With DFT (PBE), we obtain for indium niobate (Cmmm) (biaxial ε∥ = +1.2%, (010) plane) a mean atomic volume of 13.0 Å3/atom. Experimentally, unstrained InNbO4 (P2/c) has a volume of 11.96 Å³/atom (diffraction).
With DFT (PBEsol), we obtain for YSc2GaN4 (R-3m) a C33 of 396.2 GPa, a C44 of 96.41 GPa, a Poisson's ratio νH in the Hill approximation of 0.281, a vL (polycrystal) of 7.810 km/s, a polycrystalline shear wave velocity of 4.308 km/s and a Debye temperature (elastic) of 633.2 K.
Calculations on Ba2ZrTiO6 (Amm2) ([010]–[100] shear strain: +1.12%) with DFT-LDA yield an E_strained − E_unstrained of 0.541 meV atom⁻¹ and a shear stress of 1.134 GPa.
Calculations on a 2D sheet of WNbS2Te2 with DFT (PBE) (remark: doubtful: it includes the strain energy of another functional's geometry) yield a formation energy of -0.56 eV per atom.
Calculations on Ni8GeSi3 (Imm2) (at 2 gigapascals) with DFT (PBEsol) yield a longest Ni–neighbour distance in the first coordination sphere of 2.613 angstrom and a volume strain εV of -0.895 %.
Calculations on GeSiO4 (F-43m) with DFT (PBEsol) yield a theoretical minimum direct energy gap of 4.277 eV.
Calculations on Sc5InN6 (Cmmm) (biaxial ε∥ = +2%, (100) plane) with DFT (PBE) yield a CBM effective mass of 0.28 m_e.
With WC, we obtain for Sc4InN5 (R-3m) a theoretical band gap of 0.40 eV.
Calculations on CdHgSeTe (R3m) with DFT (PBE) (remark: without LO-TO splitting) yield a highest Γ-point phonon frequency of 148 cm⁻¹.
With PET-OMat-S (machine-learned potential), we obtain for Ge3SeTe2 (C2/m) (at 3 gigapascals) a mean atomic volume of 24.3 Å3/atom.
With DFT (PBE), we obtain for Mn2AuZn (P4/mmm) (+2.25% strain along the [110] axis, no transverse cell relaxation) (remark: not the ground state) a mean distance to the closest neighbouring atom of 2.694 angstrom, a shortest Au–neighbor distance in the first coordination shell of 2.757 angstrom and a longest Au–neighbour distance in the first coordination sphere of 3.207 angstrom.
With r2SCAN meta-GGA, we obtain for potassium aluminum tetrafluoride (I-4m2) a CBM effective mass of 0.58 m_e.